Calculated properties

In experiments on unstrained ZnIn2Se4 (I-4), the band gap is 1.82 eV. Calculations on ZnIn2Se4 (I-4) (+2.25% biaxial strain in the (001) plane) with HSE06 hybrid DFT yield a calculated E_g of 1.91 eV.

Calculations on the silver thallium telluride AgTlTe (Pnma) ((001) biaxial strain, ε_∥ = +1.6%, ε_⊥ = 0) with DFT (PBE) (remark: doubtful) yield a m_h* (harmonic average over directions) of 0.588 m_e.

Calculations on a free-standing 2D crystal of germanium monosulfide (GeS) (uniaxial Δa/a_0 = +1.5%, with a the shortest lattice vector) with revPBE+SOC yield an IP of 4.98 eV.

Calculations on the cadmium manganese telluride CdMnTe₂ (Cm) with DFT (PBE) (remark: doubtful) yield a m_h* (harmonic average over directions) of 0.314 m_e.

With DFT (PBE), we obtain for MnFe2CoNi8 (C2/m) (+2% uniaxial strain along [100], other dimensions held) a magnetic moment per atom of 1.28 μB/atom.

Calculations on the Ti-Mo compound TiMo (Cmmm) (+1% biaxial strain parallel to (001)) with revPBE yield an electronic density of states near the Fermi level (within about 0.2 eV) of 1.176 states/eV per atom and an average band velocity magnitude at E_F of 4.445 10⁵ m/s.

Measurements on unstrained SnS1.25Se0.75 (alloy, P-3m1) find an optical gap of 1.71 eV (300 K, piezoreflectance). With HSE06@PBE, we obtain for ordered SnS₁.₂₅Se₀.₇₅ (Cm) (+1.6% uniaxial deformation along [100], cell otherwise fixed) a calculated lowest direct band-gap energy E_dir of 1.230 eV.

Experiment gives Cs2O (R-3m) a band gap of 2.0 eV (n-type). Calculations on anti-CdCl2-type cesium oxide (-2.4% biaxial strain parallel to (0001)) with MS2 yield a calculated E_g of 1.16 eV.

Calculations on nickel trialuminide (NiAl₃) (I4/mmm) with DFT (PBE) yield a V/N of 14.3 Å³ per atom.

Calculations on MgZnSn2O6 (Pm) (+1% uniaxial strain along [010]) with PET-OMAD-S (machine-learned potential) yield a strain energy of 0.288 meV per atom and a uniaxial normal stress (compression negative) of 0.770 GPa.

Calculations on HCoSe₂ (Cmcm) with AM05 yield an electronic density of states near the Fermi level (within about 0.2 eV) of 0.359 states/eV per atom.

Experiment gives CuCr2S4 (Fd-3m) a saturation moment per atom of 0.714 μB (spinel, approximate value). With MS2, we obtain for copper thiochromite (CuCr₂S₄) (Fd-3m) (initial space group Fd-3m) a magnetic moment per atom of 0.74 μB/atom.

With SCAN, we obtain for Hf3ZrO8 (P1) an electron effective mass of 1.94 m_e.

Calculations on Cd₃SeTe₂ (P3m1) (uniaxial strain ε = -0.5% along [1-100]) with DFT (PBE) (remark: doubtful: the gap is so narrow that the bands may be inverted) yield a m_h* (harmonic average over directions) of 0.096 m_e.

Calculations on the Co-Pt-Ni compound CoPt₂Ni (Pmmm) (+3% biaxial strain parallel to (100)) with r2SCAN meta-GGA yield a magnetic moment per atom of 0.91 μB/atom.

Calculations on SnCSi2O8 (Immm) with MACE-MPA-0 (machine-learned potential) yield a ΔE_f of -1.51 eV/atom.

In experiments on Sr2ZnMoO6 (I4/m), the band gap is 2.7 eV (powder, diffuse reflectance). Calculations on cubic Sr₂ZnMoO₆ with r2SCAN meta-GGA yield a calculated E_g of 2.36 eV.

With DFT (PBEsol), we obtain for the bismuth ruthenium iron oxide Bi₂RuFeO₆ (R3) an electronic density of states near the Fermi level (within about 0.2 eV) of 0.645 states/eV per atom, a spin polarisation near the Fermi level of -6.21 % and a largest local magnetic moment (spin contribution) of 3.628 μB.

With r2SCAN meta-GGA, we obtain for Ag₂PbGeTe₄ (Ama2) (-1.6% biaxial strain parallel to (001)) a V/N of 31.2 Å³ per atom.

In experiments on YTaO4 (M' monoclinic, P2/c), a = 5.295, b = 5.46, c = 5.108 Å (300 K, P2/a setting, powder XRD, on the paper's own axes) and the density is 7.55 g/cm³ (lightly doped phosphor). Calculations on M'-yttrium tantalate (P2/c) (under 5 GPa) with DFT (PBE) yield a lattice parameter along the a axis of 5.111 angstrom, a unit cell dimension b of 5.425 angstrom, a lattice constant c of 5.298 angstrom, a ρ of 7.598 g/cm³, a ⟨d_NN⟩ of 1.981 angstrom and a shortest Y–X distance (X in the first shell) of 2.282 angstrom.

Calculations on TiHfCN (R3m) (uniaxial strain ε = +2.4% along [0001]) with DFT (PBE) yield a calculated E_g of 0.00 eV.

With DFT (PBEsol), we obtain for Zr2TaNbN4 (Pmm2) a ΔE_f of -1.61 eV/atom.

Calculations on the indium gallium nitride In₂Ga₅N₇ (I-4m2) with DFT (PBEsol) yield a calculated lowest direct band-gap energy E_dir of 0.735 eV.

When Se (P3121) is measured, the shear modulus is 9.2 GPa (hexagonal, 300 K, Voigt-Reuss-Hill average of measured single-crystal constants), the Young's modulus is 24 GPa, the C11 is 18.7 GPa (hexagonal, single crystal, 300 K), the C12 is 7.1 GPa (hexagonal, single crystal, 300 K) and the C13 is 26.2 GPa (hexagonal, single crystal, 300 K). With DFT (PBE), we obtain for trigonal selenium (P3₁21) an isotropic shear modulus μ (Hill approximation) of 6.42 GPa, an E_VRH of 15.72 GPa, an elastic stiffness constant C11 of 7.68 GPa, an elastic stiffness constant C12 of 2.54 GPa and an elastic stiffness constant C13 of 9.35 GPa.

With r2SCAN meta-GGA, we obtain for ordered GaAs₀.₂₅Sb₀.₇₅ (P-43m) a V/N of 27.3 Å³ per atom.

Calculations on NaEuHfWO₆ (F-43m) with r2SCAN meta-GGA yield a magnetic moment per atom of 0.69 μB/atom.

With PET-OMat-S (machine-learned potential), we obtain for the tantalum vanadium nitride TaV₇N₈ (Fmm2) (remark: without LO-TO splitting) a highest phonon wavenumber at q = 0 (without LO–TO splitting) of 716 cm^-1.

When SrS (Fm-3m) at ambient pressure is measured, a = 6.02 Å (298 K). When SrS (cubic, Fm-3m) at ambient pressure is measured, the density is 3.7 g/cm³ (288 K). With r2SCAN meta-GGA, we obtain for rock-salt strontium sulfide (Fm-3m) (under 6 GPa) a lattice parameter along the a axis of 5.861 angstrom, a ρ of 3.949 g/cm³, a ⟨d_NN⟩ of 2.930 angstrom, a shortest Sr–X distance (X in the first shell) of 2.930 angstrom, a first-shell Sr bond distance (max.) of 2.930 angstrom and a relative volume change of -8.941 %.

With optB86b-vdW, we obtain for the Li-Ir-In compound Li₂IrIn (F-43m) an electronic density of states near the Fermi level (within about 0.2 eV) of 0.318 states/eV per atom and an average band velocity magnitude at E_F of 7.766 10⁵ m/s.

With Stillinger-Weber (force field), we obtain for the mercury cadmium telluride Hg₂CdTe₃ (P3m1) an isotropic shear modulus μ (Hill approximation) of 16.15 GPa, an E_VRH of 42.98 GPa, an elastic stiffness constant C11 of 66.05 GPa, an elastic stiffness constant C12 of 31.72 GPa, an elastic stiffness constant C13 of 29.41 GPa and an elastic stiffness constant C33 of 68.19 GPa.

Calculations on Y2HfGeO7 (Cm) (at 5 GPa) with r2SCAN meta-GGA yield a V/N of 11.9 Å³ per atom.

In experiments on MgZn2O3 (alloy, P63mc), the band gap is 3.99 eV (film, optical transmission). With SCAN, we obtain for the magnesium zinc oxide MgZn₂O₃ (Cm) a calculated E_g of 1.81 eV.